Simulation summary

Formula; Space group; Theory; Formation energy [eV atom⁻¹]; experiment
BiSb3Te6; R3m; HSE06+D3; -0.16; -
Ca5Ga2Bi; I4/mcm; r2SCAN; -0.65; -
α-MgPd3; I4/mmm; r2SCAN; -0.47; -
Hg2 Sn2 Sr1; C2/m, #12; r²SCAN+rVV10; -0.42; -
KSn2; P63/mmc; r2SCAN; -0.21; -
In3 S6 Y1; P21/m, #11; HSE06+D3; -1.15; -
2H-WTe2; P63/mmc; rev-vdW-DF2; -0.05; WTe2 (Pmn21): formation enthalpy -38 kJ/mol (single crystal, 298.15 K, fluorine combustion calorimetry)
Fe1 Se3 Ta1; P21/m, #11; r²SCAN+rVV10; -0.70; -
Al1 C1 Dy1 O1; P63mc, #186; r2SCAN; -1.86; -
La1 Sc1 Si3; Cmcm, #63; r2SCAN; -0.72; -
Al2 Bi1 S4; P4/nnc, #126; HSE06+D3; -0.99; -
O5 V2; Pmmn, #59; HSE06; -2.35; formation enthalpy -373 kcal/mol (298 K)
24R-SiC; -; r2SCAN; -0.30; SiC (phase not stated): formation enthalpy -65.3 kJ/mol (298 K, marked uncertain)
Mg2NF; I41/amd; r²SCAN+rVV10; -2.06; -
1T-ZrTe2; P-3m1; rev-vdW-DF2; -0.90; formation enthalpy -294.1 kJ/mol (powder, 298.15 K, fluorine combustion calorimetry)
Ag1 Al3 As2 Te2; P-4m2, #115; HSEsol; -0.50; -
Ca1 Ge2 O3; Pnma, #62; HSE06+D3; -1.85; -
Fe4 Ni5; I4/mmm, #139; r2SCAN; -0.08; -
Mo3 O10 Sr1; P21/c, #14; r²SCANh; -2.30; -
Ge1 Li1 Sr2; R3m, #160; rev-vdW-DF2; -0.38; -
Cd2 Hg1 S3; Imm2, #44; r2SCAN; -0.61; -
LaIr3; R-3m; optB86b-vdW; -0.53; -
Ir2 Pr8 Ru3; C2/m, #12; r2SCAN; -0.28; -
CaFe4B4; P42/n; r²SCAN+rVV10; -0.26; -
K1 Li6 O6 Ta1; R-3m, #166; HSE06; -2.27; -
N4 Sc1 Ti4; I4/m, #87; r2SCAN; -1.83; -
Cd3NpO6; R-3; r2SCAN; -1.99; -
CuMg2InS4; Pmn21; HSE06; -1.10; -
Na2 Pt1 S2; Cmc21, #36; HSE06+D3; -1.04; -
ordered Cs0.75K0.25S; Pmm2, #25; r²SCAN+rVV10; -1.11; -
Cu1 Pd1 Sr1; Imma, #74; r2SCAN; -0.36; -
Ag1 As1 Na1; Imm2, #44; r2SCAN; -0.31; -